Calculated properties

formula; space group; case; lab value; theory; average volume per atom [Å³ per atom]
ordered Sn0.25Si0.25Ge0.5; P3m1; ordered P3m1 structure with 17% unlike-atom pairs; -; DFT (PBE); 26
KTaO3 (potassium tantalate); R3m; -; KTaO3 (Pm-3m): volume 12.69 Å³/atom (298 K, diffraction); r2SCAN meta-GGA; 13
Ta2Se5; Cmmm; -; -; PET-MAD-S 1.6 (machine-learned potential); 28
TiNbN2; P-6m2; at 4 GPa; -; DFT (PBEsol); 10
Ti3C2Si; P6_3/mmc; biaxially strained by -1.6% in the (0001) plane; unstrained Ti3C2Si (P63/mmc): volume 11.96 Å³/atom (diffraction); CHGNet 0.3.0 (machine-learned potential); 12
ordered Hf0.6Ti0.4N; C2/m; biaxially strained by -1.5% in the (100) plane; -; DFT (PBE); 11
GeSb2S4; I-4m2; at 1.5 GPa; -; DFT (PBE); 23
cubic Rb2AgSbCl6; -; biaxially strained by +2.4% in the (111) plane; -; DFT-LDA; 28
ordered Sc0.8In0.2N; R-3m; biaxially strained by +1% in the (0001) plane; -; DFT-LDA; 11
ordered KTa0.5Nb0.5O3; R3m; biaxially strained by -2.25% in the (0001) plane; -; PET-OMat-S (machine-learned potential); 13
TaRu2Al; P4/mmm; -; -; LAK; 15
Zr3NbO8; Amm2; -; -; SevenNet-l3i5 (machine-learned potential); 12
ScBi2AlO6; R3; -; -; DFT (PBEsol); 12
hcp Rh; P63/mmc; -; Rh (Fm-3m): volume 13.75 Å³/atom (diffraction); MEAM (force field); 14
4H-zinc sulfide; -; biaxially strained by -0.8% in the (0001) plane; unstrained ZnS (4-layer polytype, P63mc): volume 19.81 Å³/atom (diffraction); DFT (PBE); 20
Sr2CaO3; P-3m1; biaxially strained by +2.4% in the (0001) plane; -; DFT (PBEsol); 16
HfTiTaN3; P3m1; -; -; WC; 11
antifluorite Mg2Ge; Fm-3m; -; -; DFT (PBEsol); 22
ordered SnS1.5Se0.5; P3m1; -; -; PET-OMAD-S+D3(BJ) (machine-learned potential); 22
PbTiO2Te; P4/mmm; -; -; SevenNet-l3i5 (machine-learned potential); 19
Rb2PbSnBr6; P4/mmm; -; -; DFT (PBE); 42
delafossite copper indium oxide; -; biaxially strained by +1.6% in the (11-20) plane; unstrained CuInO2 (R-3m): volume 13.60 Å³/atom (diffraction); PBEsol+D3(BJ); 13
corundum-type gallium oxide; -; biaxially strained by -1.5% in the (0001) plane; unstrained Ga2O3 (C2/m): volume 10.44 Å³/atom (273 K, diffraction); PET-MAD-S 1.6 (machine-learned potential); 9
AlSi2TaO8; I-4m2; -; -; SevenNet-0 (machine-learned potential); 10